compound, space group, theory, energy of formation [eV/atom], expt.
lithium perchlorate, Pna21, r2SCAN meta-GGA, -0.65, "LiClO4 (Pnma): formation enthalpy -381 kJ/mol, or -0.6581 eV/atom (298.15 K, evaluated thermochemical table)"